## MnAu2Ga (Fm-3m), uniaxially strained by +2.4% along [110], zero transverse strain
HISS results
computed band gap: 0.00 eV

## YAgSSe (Cmm2)
DD-r2SCANH results
computed band gap: 2.12 eV

## ZrV2Al2 (P4/mbm)
vdW-DF2 results
computed band gap: 0.00 eV

## Al2PSb (Pmc2_1), (001) biaxial strain, ε∥ = +1%, ε⊥ = 0
GLLB-SC results
computed band gap: 1.69 eV

## chalcopyrite silver gallium telluride, +3.6% shear deformation between [100] and [001]
r2SCAN results
computed band gap: 0.70 eV
observed: unstrained AgGaTe2 (I-42d): band gap 1.32 eV

## InBiO4 (P2/c)
HSE06 results
computed band gap: 1.12 eV

## CO2 (R-3m)
HSE06+D3 results
computed band gap: 8.37 eV

## Sc2HfO2 (Immm)
r2SCAN results
computed band gap: 0.00 eV

## B2NP (Pmn21)
r2SCAN results
computed band gap: 0.60 eV

## SrCa3Ge4 (Cm)
HSE06 results
computed band gap: 0.00 eV

## GaAlSb2 (R3m), ε_biax = +2.4% in the (0001) plane
HSE06 results
computed band gap: 0.45 eV

## B1 lead selenide, +6.75% shear deformation between [110] and [001]
r2SCAN+rVV10 results
remark: doubtful: the gap is so narrow that the bands may be crossed or inverted
computed band gap: 0.09 eV
observed: unstrained PbSe (halite, Fm-3m): band gap 0.27 eV

## BaZnBO3F (P-6)
r2SCAN0 results
computed band gap: 6.47 eV
observed: optical gap 5.56 eV (UV cut-off)

## Ag2CuAl (Imm2), on the lattice of Ag2CuIn
HSE06 results
computed band gap: 0.00 eV

## Ga3B2Bi5 (I-4m2)
PBEsol results
computed band gap: 0.00 eV

## SrHOI (P63mc), -3% biaxial strain in the (0001) plane, other dimensions held
HSE06 results
computed band gap: 4.62 eV

## thortveitite-type lutetium pyrosilicate
DD-r2SCANH results
computed band gap: 8.26 eV
observed: optical gap 7.15 eV (10 K, exciton peak in synchrotron VUV luminescence excitation)

## LaGaAl (P-6m2)
HSE06 results
computed band gap: 0.00 eV

## ScAlN2 (R-3m), at 5 GPa
LDA results
computed band gap: 0.60 eV

## CSe (Pnma), at a pressure of 0.5 GPa
mBJ results
computed band gap: 2.90 eV

## zinc-blende MgSe (F-43m)
GW (G₀W₀@r2SCAN) results
computed band gap: 4.40 eV
observed: band gap 4.0 eV (zincblende)

## CuSnPTe (R3m)
PBEsol results
computed band gap: 0.00 eV

## Pb2SnCl6 (R-3m)
vdW-DF3-opt1 results
computed band gap: 2.09 eV

## Ga2AlPN2 (Imm2)
HSE06 results
computed band gap: 0.69 eV

## Ca2SSe (R-3m), ε_biax = -0.75% in the (0001) plane
r2SCANh results
computed band gap: 3.12 eV

## WNbSi2 (P4mm)
HSE06 results
computed band gap: 0.00 eV

## SnPbGe4 (Cm)
r2SCAN results
computed band gap: 0.00 eV

## ZrOsGa (P-62m)
HSE06 results
computed band gap: 0.00 eV

## trifluorosilane (Cmc2_1), at a pressure of 3 GPa
DD-r2SCANH results
computed band gap: 13.78 eV

## BaSrMgB2O6 (Cm)
PBEsol results
computed band gap: 4.68 eV

## CsHf2N3 (P-3m1)
DSH results
computed band gap: 2.20 eV

## Rh3P3I5Cl (P31m)
HISS results
computed band gap: 0.84 eV